Computed values

With DFT (PBEsol), we obtain for Zr4AuHgC2 in P-6m2 an energy of formation of -0.71 eV/atom. With HSE06 hybrid DFT, we obtain for WAs2 in C2/m (+2.4% biaxial strain in the (100) plane, other dimensions held) a calculated band gap of 0.00 eV. With DD-r2SCANH, we obtain for AgAlO2 in P63/mmc (+2.4% biaxial strain in the (11-20) plane) an onset of strong absorption (10 per μm) of 4.761 eV, a reflectance at 589 nm of 13.70 %, a refractive index at 589 nm of 2.175, an extinction coefficient at 589 nm of 0.000, a refractive index at 193 nm of 1.587 and an extinction coefficient at 193 nm of 1.552. Calculations on cubic perovskite SrTaO3 in Pm-3m (+1.5% biaxial strain in the (110) plane) with PET-MAD-S 1.6 (machine-learned potential) yield a volume of 13.3 Å³/atom. Calculations on Y6Au4AlGa in Fmmm with r2SCAN meta-GGA yield a density of states within about 0.4 eV of the Fermi level of 0.527 states/eV per atom. With OFR2, we obtain for TaIr3 in I4/mmm a volume of 14.8 Å³/atom. Experiment gives TaIr3 (Pm-3m) a volume of 14.70 Å³/atom (diffraction). With DFT (PBEsol), we obtain for Ba3SrMn2O6 in C2 a net moment of 0.55 μB/atom. With DFT-LDA, we obtain for VW2Si6 in Immm (at 4 GPa) a density of states within about 0.2 eV of the Fermi level of 0.301 states/eV per atom.